Simulation summary

ferric oxide (No. 91) | r2SCAN+U | shear modulus 68 GPa | Young's modulus 180 GPa; vs experimental value: Fe2O3 (R-3c): Young's modulus 228 GPa (298 K); Fe2O3 (hematite, R-3c): shear modulus 94 GPa
Li4Ni3Pd3Nb2O16 (P1) | r2SCAN+U | shear modulus 62 GPa | Young's modulus 162 GPa
BaMn3NiAs3 (No. 129) | r²SCAN | shear modulus 31 GPa | Young's modulus 80 GPa
Cr3S4 (No. 141) | r2SCAN+U | shear modulus 34 GPa | Young's modulus 89 GPa
WMn2B2 (No. 38) | r²SCAN | shear modulus 173 GPa | Young's modulus 414 GPa
Fe2GeO5 (No. 2) | r2SCAN+U | shear modulus 75 GPa | Young's modulus 191 GPa
YAl(BO3)2 (No. 176) | r²SCAN | shear modulus 65 GPa | Young's modulus 174 GPa
Co3ZnAl2 (P4/mmm) | GGA-PBEsol | shear modulus 117 GPa | Young's modulus 293 GPa